PBEsol run on RbO [P63/mmc] finished: volume = 20 Å³/atom
r²SCAN run on hcp Zn [P63/mmc] finished: Fermi-surface average of v_F = 14.33 10⁵ m/s, direction-averaged Drude plasma frequency = 9.194 eV, ħω_p,ab = 8.139 eV, c-axis Drude plasma frequency = 11.01 eV, (ρλ)_avg over directions = 9.545 10⁻¹⁶ Ω m², product of resistivity and electron mean free path in the ab plane = 11.62 10⁻¹⁶ Ω m² [observed: plasma energy 10 eV, plasma energy 10.01 eV]
PBE run on α-Sn [Fd-3m] finished: density of states within about 0.2 eV of the Fermi energy = 0.065 states/eV per atom
AM05 run on LiZnP (lithium zinc phosphide) [F4̄3m], -1.5% [001] uniaxial strain, lateral dimensions fixed finished: calculated smallest valence-to-conduction band gap at the same k-point = 1.722 eV
MACE-MPA-0 (machine-learned potential) run on ordered Mg₀.₅Zn₀.₅Se [R3̄m], -2.4% uniaxial deformation along [0001] finished: volume = 20 Å³/atom
AM05 run on Rb [Im-3m], at 3 GPa finished: volume = 57 Å³/atom [observed: Rb (Im-3m) at ambient pressure: volume 88.56 Å³/atom (90 K, diffraction)]
r²SCAN run on Ir-Cu compound IrCu₂ [I4/mmm] finished: product of resistivity and electron mean free path in the ab plane = 5.322 10⁻¹⁶ Ω m², ρ_0λ along c = 18.17 10⁻¹⁶ Ω m²
PBEsol run on cuprite Cu₂O, at 4 gigapascals (remark: without LO-TO splitting) finished: maximum zone-center phonon frequency (no LO-TO splitting) = 686 cm^-1 [observed: Cu2O (cuprite, Pn-3m) at ambient pressure: highest zone-centre phonon 605 cm⁻¹ (single crystal, infrared reflectance with Kramers-Kronig transformation)]
LAK run on alpha-cristobalite SiO2 [P41212] finished: volume = 14 Å³/atom [observed: volume 14.11 Å³/atom (10 K, diffraction)]
HSE06@PBE run on KRuF₆ (potassium ruthenium fluoride) [R3̄m] finished: calculated E_g = 3.5 eV
PBEsol run on Sc₆InSnC₂ (scandium indium tin carbide) [Fm3̄m] finished: bulk modulus = 108 GPa
PBEsol run on Ta [Im-3m] finished: density of states within about 0.2 eV of the Fermi energy = 1.305 states/eV per atom, Fermi-surface average of v_F = 6.128 10⁵ m/s, modulus of rigidity (Hill average) = 70.37 GPa, polycrystalline Young's modulus (Hill) = 189.8 GPa, elastic constant C11 = 291.1 GPa, elastic constant C12 = 168.5 GPa [observed: shear modulus 68.9 GPa (fiber), Young's modulus 190 GPa, C11 260.23 GPa (cubic, single crystal, 298 K), C12 156 GPa (single crystal, 298 K)]